Crystal & Symmetry & System & experimental value & Theory & Remark & Result \\
\hline
monoclinic W3MoS5TeSe2 & No. 6 & - & - & GFN1-xTB (tight binding) & doubtful: it relaxed to a cell whose proportions differ from the given one's by over 8% & hole mass (harmonic mean over directions) 1.312 m_e; shear modulus (Hill average) 43.25 GPa; Young's modulus (Hill average) 106.3 GPa; highest zone-centre vibration of the computed cell 432.2 cm⁻¹; Poisson's ratio (Hill average) 0.229 \\
CuPt-ordered Ga2PAs & - & tellurium on the arsenic site (TeAs), sublattice concentration 1/7 & - & DFT-PBEsol & doubtful & substitution energy 1.1 eV \\
In3Al2P5 & Imm2 & - & - & DFT (LDA) & - & volume 23 Å³/atom \\
CuPt-ordered InGaAs2 & R3m & (11-20) surface, 8.4 Å film & - & DFT-PBEsol & doubtful: it includes the strain energy of another functional's geometry & surface energy 0.5 J/m2 \\
HfSn2S4Se2 & P3m1 & neutral Se vacancy (next to 3 Sn), 36-atom cell & - & PBE+D3(BJ) & - & mean outward shift of the defect site's first shell of neighbours -0.012 Å; largest shift of a host atom 0.646 Å \\
cubic NiAsSe & No. 198 & (001) slab, film thickness 11.8 Å & - & DFT (r2SCAN) & - & work function 5.0 eV \\
corundum-type indium(III) oxide & No. 167 & (0001) slab, film thickness 4.9 Å & In2O3 (Ia-3): ionisation energy 8.15 eV & HSE06@PBE & - & ionization energy 6.8 eV \\
monoclinic In2Ga2PSb3 & No. 8 & - & - & MACE-MPA-0 (machine-learned potential) & - & volume 30 Å³/atom \\
NbMo & - & film with its surfaces parallel to the (010) planes, thickness ≈ 9 Å, indexed as {110} in the underlying cubic cell & - & DFT-PBE & - & lattice constant a 3.233 Å; lattice constant b 4.527 Å; mean distance to the nearest neighbour 2.732 Å; height between the outermost atoms 6.919 Å \\
monoclinic sodium orthoantimonate (Na3SbO4) & No. 13 & - & volume 12.21 Å³/atom (diffraction) & MACE-MPA-0+D3(BJ) (machine-learned potential) & - & volume 12 Å³/atom \\
tetragonal Ba2HfZrO6 & No. 123 & phosphorus on the oxygen site (PO) (next to 2 Zr), sublattice concentration 1/18 & - & DFT-PBE & - & substitution energy 7.5 eV \\
FeSi-type OsSi & P213 & (001) surface, 9.5 Å film & - & revPBE & doubtful: it includes the strain energy of another functional's geometry & surface energy 2.7 J/m2 \\